Computed values

- Ga₃PAs₂ (P6₃mc): HSE06@PBE calculated band-gap energy 1.50 eV
- YBi₂O₄Br (P4/mmm): r2SCAN calculated band-gap energy 1.81 eV
- Hf₂Zr₂Se₃S₅, freestanding sheet: LDA calculated band-gap energy 0.66 eV
- GaAlO₃ (R32): LDA calculated band-gap energy 4.01 eV [expt.: GaAlO3 (alloy, R-3c): band gap 6.45 eV (film, XPS energy-loss onset)]
- CdZn4S5 (R3m), (11-20) surface, 7.7 Å film: PBEsol calculated band-gap energy 2.20 eV [expt.: CdZn4S5 (alloy, F-43m): band gap 3.25 eV (film, 190 nm, optical absorption)]
- CaBiS₂F (P4/nmm), freestanding sheet, 1 layer: HSE06@PBE calculated band-gap energy 1.15 eV
- Al3GaO6 (Cm): HSE06@PBE calculated band-gap energy 5.70 eV [expt.: Al3GaO6 (alloy, R-3c): band gap 7.88 eV (film, XPS energy-loss onset)]
- In₃TeSeS (P3m1): PBE calculated band-gap energy 0.00 eV
- Sb2Se3 (Pnma), sheet, 1 layer: LDA calculated band-gap energy 0.75 eV [expt.: bulk Sb2Se3 (Pnma): band gap 1.2 eV (300 K)]
- Ba₂Si (dibarium silicide) (Fm3̄m), (111) slab, 13.9 Å film: r2SCAN calculated band-gap energy 0.41 eV
- Pb₂OFCl (Cmme): revPBE calculated band-gap energy 2.71 eV
- hcp Ir (P63/mmc), (11-20) surface, 8.3 Å film: PBE calculated band-gap energy 0.00 eV [expt.: bulk Ir (fcc, Fm-3m): band gap 0 eV (a metal, no gap)]